DFT results

optB88-vdW run on NaCl-type zirconium monophosphide finished: average DOS within approximately ±0.2 eV of the Fermi level = 0.470 states/eV per atom, average vF = 7.798 10⁵ m/s
PBEsol run on As1 Hg3 I1 Se4, isolated sheet, in-plane εxx = εyy = +0.5% (remark: doubtful) finished: electron affinity χ = 3.9 eV
PBE run on δ-tungsten mononitride, uniaxially strained by +1.6% along [1-100] (remark: without LO-TO splitting) finished: top zone-centre optical mode = 461 cm⁻¹
PBE+D3(BJ) run on antimony tritelluride (Pnma, No. 62) finished: compression modulus = 28 GPa [observed: Sb2Te3 (alpha, rhombohedral, R-3m): bulk modulus = 36.1 GPa (powder, equation of state from earlier experiments)]
LDA run on alpha-cristobalite silicon(IV) oxide (P41212, No. 92) finished: harmonic mean of the directional hole effective masses = 1.899 m_e
PET-OMat-S (machine-learned potential) run on C2 Nb1 Si1 (P63mc, No. 186) (remark: without LO-TO splitting) finished: top zone-centre optical mode = 695 cm⁻¹
PBEsol run on Ge1 O6 Si2 (C2, No. 5), uniaxially strained by +1.6% along [100] finished: effective mass of electrons = 0.53 m_e
HSE06@PBE run on InAlN2 (I41/amd) finished: computed minimum direct energy gap = 2.934 eV [observed: Al0.5In0.5N (alloy, wurtzite, P63mc): optical gap = 2.56 eV (film, sputtered on sapphire, degenerate n-type 10^20-10^21 cm-3, Burstein-Moss shifted)]